With DFT (PBE), we obtain for Pt8Ge3Si5 (space group Pm) (+2% uniaxial strain along [100], other dimensions held) a density of states within about 0.4 eV of the Fermi level of 0.292 states/eV per atom, an energy relative to the unstrained cell of 4.674 meV/atom and a uniaxial stress, positive in tension of 4.232 GPa. With Stillinger-Weber (force field), we obtain for Zn6S5Se (space group P-4m2) (+3% uniaxial strain along [110]) an energy relative to the unstrained cell of 3.392 meV/atom and a uniaxial stress, positive in tension of 1.810 GPa. With WC, we obtain for HfTi2SnS8 (space group C2/m, monoclinic) a density of states within about 0.4 eV of the Fermi level of 0.216 states/eV per atom. Calculations on ordered InSb0.8As0.2 (space group R3m, rhombohedral) ([0001] axis strained by +3%, remaining dimensions unchanged) with DFT (PBEsol) yield a mean distance to the nearest neighbour of 2.790 Å, a shortest distance from As to its first shell of neighbours of 2.683 Å and a longest distance from As to its first shell of neighbours of 2.751 Å. Calculations on Al2Cu (space group I4/mmm, tetragonal) with DFT (PBEsol) (remark: without LO-TO splitting) yield a top optical phonon of 277 cm-1. With rSCAN, we obtain for TiSi (space group F-43m, cubic) (remark: doubtful: it includes the strain energy of another functional's geometry) an energy relative to the Cmmm structure of 1093 meV/atom. With DFT-LDA, we obtain for Pb2SnO3 (space group P21/m) (remark: doubtful: the gap is so narrow that the bands may be inverted) a mean electron mass of 0.27 m_e. With DFT (PBE), we obtain for CeAu4Si2 (space group Cmmm, orthorhombic) ((100) biaxial strain, ε = -1.5%) a lattice constant a of 4.449 Å, a lattice constant b of 13.76 Å, a lattice constant c of 4.304 Å, a density of 12.41 g/cm³, a mean distance to the nearest neighbour of 2.559 Å and a shortest distance from Si to its first shell of neighbours of 2.327 Å. Calculations on CSi4 (space group R3m) with PET-OMat-S (machine-learned potential) (remark: without LO-TO splitting) yield a top optical phonon of 733 cm-1. With DFT (PBEsol), we obtain for W6Ag (space group Fmmm) (+1.6% biaxial strain in the (100) plane) a lattice constant a of 3.114 Å, a lattice constant b of 4.507 Å, a lattice constant c of 32.22 Å, a density of 17.79 g/cm³, a mean distance to the nearest neighbour of 2.724 Å and a shortest distance from Ag to its first shell of neighbours of 2.739 Å. With PET-OMat-S (machine-learned potential), we obtain for HgZnSTe (space group P3m1, trigonal) (+1.5% (0001) biaxial strain, out-of-plane dimension fixed) an energy relative to the unstrained cell of 4.060 meV/atom and a mean in-plane stress, positive in tension of 1.470 GPa. Calculations on WZ InP ([0001] axis strained by +4.5%, remaining dimensions unchanged) with revPBE (remark: doubtful: the gap is so narrow that the bands may be crossed or inverted) yield a calculated smallest direct gap of 0.099 eV. When InP (P63mc) is measured, the band gap is 1.42 eV (nanostructure, 300 K, photoluminescence).